Simulation summary

r2SCAN+D3 predicts that trigonal selenium (#154) has an atomic volume of 27 Å³/atom. As measured, Se (P3221) has a volume of 27.10 Å³/atom (diffraction). AM05 gives melilite-type Sr₂CdGe₂OS₆ a calculated energy gap of 2.4 eV. As measured, it has a band gap of 3.13 eV (tetragonal). LDA predicts that antifluorite diberyllium boride has a ΔE_f of 0.0 eV per atom. In experiments on it, the formation enthalpy is -16.7 kcal/mol (298 K). G0W0 from r2SCAN gives α-MgH2 (P42/mnm) (on the r2SCAN structure) a calculated smallest direct gap of 7.25 eV. RPBE predicts that aragonite-type strontium carbonate has an elastic modulus C33 of 84.1 GPa, an elastic modulus C44 of 27.6 GPa and an elastic modulus C66 of 18.2 GPa. PBE0 gives RbSc(SeO₃)₂ (#186) an atomic volume of 17 Å³/atom. Measurements on it find a volume of 16.57 Å³/atom (298 K, diffraction). HSEsol gives cubic strontium chloride a ΔE_f of -2.7 eV per atom. Experimentally, it has a formation enthalpy of -828.9 kJ/mol, or -2.864 eV/atom (cubic, 298 K). PBEsol gives tetragonal KN3 (I4/mcm) an atomic volume of 16 Å³/atom. Experimentally, KN3 (I4/mcm) has a volume of 16.62 Å³/atom (diffraction). revPBE+D3 gives PbCu₂O₂ (#15) a calculated smallest direct gap of 0.72 eV. As measured, PbCu2O2 (C2/c) has a band gap of 1.7 eV (powder, optical measurement). PBEsol predicts that Rb₂CuVS₄ (#70) has an atomic volume of 26 Å³/atom. Measurements on it find a volume of 26.55 Å³/atom (293 K, diffraction). vdW-DF2 gives orthorhombic germanium monoselenide a ΔE_f of -0.3 eV per atom. In experiments on it, the formation enthalpy is -50.3 kJ/mol (298.15 K). B3LYP predicts that AuTeI (#14) (after r2SCAN+rVV10 structural relaxation) (remark: it relaxed far from the starting structure) has a calculated energy gap of 1.8 eV. In experiments on it, the optical gap is 0.9 eV (approximate value, spectral reflectance). PBE0 gives M-type hexaferrite strontium ferrite an atomic volume of 11 Å³/atom. When SrFe12O19 (P63/mmc) is measured, the volume is 10.39 Å³/atom (diffraction). PBE predicts that vacancy-ordered double perovskite cesium hexaiodotellurate has a unit cell dimension a of 12.093 Å. In experiments on it, a = 11.589 Å (10 K, time-of-flight neutron powder diffraction). r2SCAN+D3 predicts that potassium tetracyanocadmate (#227) has a ΔE_f of -0.1 eV per atom. B3LYP predicts that CsBiGeS₄ (#14) has a unit cell dimension a of 6.910 Å, a unit cell dimension b of 7.446 Å, a c-axis length of 19.926 Å and a crystallographic angle β of 112.55 °.